tetragonal BeAl2SnAs4 (#121), temperature: 300 / Boltzmann equation in r2SCAN / κl,avg at room temperature (r²SCAN) 35.4 W/(m·K) / smallest eigenvalue of the κL tensor at room temperature (r2SCAN-BTE) 32.44 W/(m·K) / κL anisotropy (max/min) at room temperature from the r²SCAN phonon BTE 1.14 / ⟨Γ/ω⟩ (phonon BTE, r2SCAN, 300 K) 0.34 % / proportion of κL due to wave-like phonon tunnelling at room temperature (Boltzmann equation, r2SCAN) 0.20 %
tetragonal Cu3TaTe4 (#111), temperature: 600, bands: hse06, carriers: holes, doping: 19 / r2SCAN's bands fitted to HSE06's (with spin-orbit coupling) / E_CBM − E_VBM of the bands used (HSE06+SOC) 0.96 eV
rhombohedral Ge2Se3 (#166) / r2SCAN, from the optical spectrum / plasma frequency ωp of the free electrons 4.11 eV
orthorhombic ordered Mg0.5Cd0.5S (#26) / HSE06 / total magnetic moment per atom 0.00 Bohr magnetons per atom
gamma-Cu2V2O7 / HSE06, on the structure from r2SCAN+U, of the electrons alone, at long wavelengths / double refraction 0.145 / real part of the refractive index 2.099 [measured: Cu2V2O7 (β, C2/c): refractive index 2.055 (at 589 nm)]
monoclinic Bi2FeScO6 (#7) / r2SCAN+U / total magnetic moment per atom 0.00 Bohr magnetons per atom
tetragonal LuAsO4 (#141), temperature: 300 / Boltzmann equation in PET-MAD, on a structure that the potential relaxed and DFT didn't / mean lattice thermal conductivity κL at room temperature (BTE, machine learning potential) 9.57 W/(m·K) / κL along the highest-κL direction (BTE, MLIP, 300 K) 12.28 W/(m·K) / lowest directional lattice thermal conductivity at room temperature from the Boltzmann transport equation with a machine-learning interatomic potential 8.21 W/(m·K) / highest-to-lowest directional ratio of lattice thermal conductivity κl at room temperature obtained by solving the BTE with a machine learning potential (MLP) 1.50 / directionally averaged lattice thermal conductivity κL of the isotopically pure crystal at room temperature from the phonon BTE with an ML potential 9.58 W/(m·K) / avg. phonon linewidth/frequency (300 K, BTE, ML potential) 1.42 %
rhombohedral Ti2Os4ZnSi (#166), element: Zn / r2SCAN, harmonic / r2SCAN-calculated lowest optical vibrational frequency at Γ (minus sign for imaginary modes) 109 cm-1 / highest q = 0 phonon frequency from the analytic part of the r2SCAN dynamical matrix 326 cm-1 / softest cell-doubling zone-boundary phonon in r2SCAN (imaginary frequencies given as negative) 65 cm-1 / wavenumber of the largest imaginary mode at the r²SCAN level (written as negative, 0 if absent) 0 cm-1 / maximum phonon frequency (r2SCAN) 357 cm-1 / r²SCAN mean phonon frequency 199 cm-1
monoclinic Cu2GeO3 (#12) / HSE06 / theoretical lowest direct bandgap 2.47 eV / D_calc 5.54 g cm⁻³ / ΔE vs. competing phases 86 meV/atom
tetragonal InBP2 (#122) / r2SCAN+rVV10 / D_calc 4.50 g cm⁻³ / ΔE vs. competing phases 213 meV/atom / atomization energy per atom 4.22 eV atom⁻¹
orthorhombic Ga2Se3 (#36) / vdW-DF-cx / E_f -0.52 eV atom⁻¹ [measured: Ga2Se3 (phase not stated): formation enthalpy -406 kJ/mol, or -0.841 eV/atom (298 K, emf cell)]
tetragonal AgBi4Cu3O4Se4 (#111) / r2SCAN+rVV10 / volume per atom 17.5 Å^3/atom
(110) monoclinic CsRb2GaOS2 surface (#14) / r2SCAN / surface energy σ 0.28 J/m²
hexagonal Ba3Ir3Al2 (#189) / vdW-DF3-opt2 / volume per atom 26.9 Å^3/atom
Ti2GaC (R-3m) / PBEsol / total magnetic moment per atom 0.00 Bohr magnetons per atom
orthorhombic PtVF8 (#53), temperature: 300 / r2SCAN+U+rVV10 / 4-phonon to total scattering rate ratio τ_4ph⁻¹/τ_tot⁻¹ for heat-carrying modes (phonon BTE, r2SCAN+U, 300 K) 14.9 % / Λ50 (r2SCAN+U phonon BTE, 300 K) 12.7 nm
cubic Pd2ZnAl (#225) / r2SCAN / total magnetic moment per atom 0.00 Bohr magnetons per atom
hexagonal AlSb (#186), temperature: 300 / r2SCAN+rVV10 / r2SCAN BTE lattice thermal conductivity along c at room temperature 39.95 W/(m·K) [measured: AlSb (F-43m): thermal conductivity 56 W/(m K) (300 K)]
tetragonal Tl2HgS4 (#111) / r2SCAN+rVV10 / bulk modulus B0 35 GPa
(113) tetragonal Pd5GeSb surface (#123) / r2SCAN+rVV10 / surface energy σ 1.57 J/m²
rhombohedral YHfN2 (#166) / r2SCAN / ω_max(Γ) without LO-TO splitting 561 cm-1 / wavenumber of the softest optical phonon 138 cm-1 / frequency ω for in-phase motion of yttrium and its periodic copies 188 cm-1
triclinic In2Te4S (#2), temperature: 300, bands: hse06, carriers: electrons, doping: 19 / strained cells' stresses (r2SCAN+rVV10) / P-wave modulus M as provided to AMSET 35 GPa
zircon-type ScVO4 (#141), temperature: 300, mass of: Sc, mass: 138.9 / Boltzmann equation in the hybrid HSE06, with Sc's mass set to 138.9 / off-diagonal share of the phonon thermal conductivity at room temperature in an HSE06 BTE calculation with the mass of one atomic species changed 19.82 % / HSE06-BTE ratio of four-phonon to total scattering for heat-conducting modes at room temperature, with the mass of one atomic species altered 15.2 % / MFP above which phonons carry half of the heat at room temperature (HSE06 Boltzmann transport, mass of one element altered) 2.5 nm / lattice thermal conductivity along the a axis at room temperature from the Boltzmann transport equation using HSE06, with the mass of one element altered 2.64 W/(m·K) / b-axis lattice thermal conductivity κ_lat at room temperature with mass substitution on one element (HSE06, phonon BTE) 2.64 W/(m·K) / HSE06 phonon thermal conductivity in the c direction at room temperature from the Boltzmann transport equation with the mass of one atomic species changed 2.71 W/(m·K)
In3S2 (C2/m), temperature: 900, bands: hse06 / Boltzmann transport with scattering in proportion to the density of states (r2SCAN's bands fitted to HSE06's, with spin-orbit coupling) / undoped Seebeck coefficient at 900 K (scattering rate proportional to the DOS) -213 uV/K